{"formula": "B2Ru2Zn", "sg": "P4/mbm", "xc": "AM05", "average DOS within approximately ±0.2 eV of the Fermi level [states/eV per atom]": 0.371}
{"formula": "C4Hf2MoTa", "sg": "I4/mmm", "xc": "PET-OMat-S (machine-learned potential)", "bulk modulus [GPa]": 274}
{"formula": "AlCCo2Fe", "sg": "P4/mmm", "case": "+1% biaxial strain in the (100) plane", "xc": "HSE06", "remark": "doubtful: the reference from which the result counts may be unsound", "min. optical phonon freq. at Γ (imag. as negative) [cm^-1]": -57.93}
{"formula": "CoPdZn10", "sg": "C2/m", "xc": "r²SCAN", "remark": "without LO-TO splitting", "top zone-centre optical mode [cm^-1]": 230}
{"formula": "ZrSi2-type Ge2Hf", "case": "+1.5% biaxial strain in the (001) plane, other dimensions held", "xc": "PBEsol", "remark": "without LO-TO splitting", "top zone-centre optical mode [cm^-1]": 229}
{"formula": "HfRh2Sb2Zr", "sg": "R3m", "xc": "LDA", "atomic volume [Å³ per atom]": 19.8}
{"formula": "Al2PSb", "sg": "Pmc21", "xc": "r²SCAN", "atomic volume [Å³ per atom]": 24.6}
{"formula": "In2NZr6", "sg": "Fm-3m", "xc": "PBEsol", "remark": "doubtful", "electron-phonon coupling constant λ": 2.819, "electron mean free path at room temperature [nm]": 1.702}
{"formula": "GaIn2PSb2", "sg": "Cm", "xc": "HSE06", "atomic volume [Å³ per atom]": 29.5}
{"formula": "Sc2Se", "sg": "P-3m1", "xc": "MS-PBEl", "ΔEf [eV per atom]": -1.04}
{"formula": "Ga2MgTi", "sg": "P4/mmm", "case": "+0.8% uniaxial strain along [001]", "xc": "PBEsol", "min. optical phonon freq. at Γ (imag. as negative) [cm^-1]": 146.8}
{"formula": "NbP", "sg": "R3m", "xc": "r²SCAN", "computed band gap [eV]": 0.00, "experimental value": "NbP (non-centrosymmetric tetragonal, I41md): band gap 0 eV (metallic, no gap)"}